Computed values

At the PBEsol level, monoclinic PtNi6 (C2/m) shows a formation energy of -0.01 eV per atom. In experiments on RbH (Fm-3m), the volume is 27.50 Å³/atom (diffraction). At the PBEsol level, NaCl-type RbH shows a volume of 26.0 Å³ per atom. According to LDA, a (1 0 0)-oriented monoclinic Pb5Se3Te2 surface (C2/m) (film thickness 6.4 Å) has an electron affinity of 4.13 eV. According to PBEsol, a neutral O vacancy (site 3 of 3) in Si2CO6 (C2) (36-atom cell) has a mean outward shift of the defect site's first shell of neighbours of -0.251 Å and a largest shift of a host atom of 0.358 Å. At the PBEsol level, the (010) surface of RhCoPt2 (C2/m) (5.4 Å film) shows a density of states within about 0.2 eV of the Fermi level of 1.685 states/eV per atom, a spin polarisation near the Fermi level of -21.80 % and a largest spin moment on one atom of 2.095 μB. At the r2SCAN level, a neutral Pd vacancy defect in tetragonal CaPd2As2 (I4/mmm) (pure-element reservoirs, 25-atom supercell) shows a formation energy of 0.58 eV. As measured, bulk YNbO4 (C2/c) has an optical gap of 4.4 eV (luminescence excitation spectrum). At the HSE06@PBE level, a (1 0 0)-oriented monoclinic YNbO4 surface (P2_1) (film thickness 15.3 Å) shows a calculated band gap of 4.53 eV. At the PBEsol level, a (110) film of MgO (about 12 Å thick, with Cu for the outermost Mg) shows a density of states within about 0.2 eV of the Fermi level of 0.369 states/eV per atom, a spin polarisation near the Fermi level of -35.12 % and a largest spin moment on one atom of 0.350 μB. According to PBE, a (10-10)-oriented ZnO surface (film thickness 11.4 Å) has a surface energy of 0.85 J/m². According to r2SCAN, a (11-20)-oriented 2H-ScCuO2 surface (P6_3/mmc) (film thickness 4.8 Å) has an electron affinity of 1.89 eV. According to PBEsol, a N-for-O substitution (next to 1 Mo) in tetragonal WMoO6 (P4mm) (1 in every 24 substituted) has a calculated widest gap near the Fermi level of 0.226 eV and a calculated gap between filled and empty levels of 0.000 eV. At the r2SCAN+D3(BJ) level, a free-standing 2D crystal of monoclinic In4Te2SeS (Cm) (1 ML) shows a hole mass (harmonic mean over directions) of 0.228 m_e.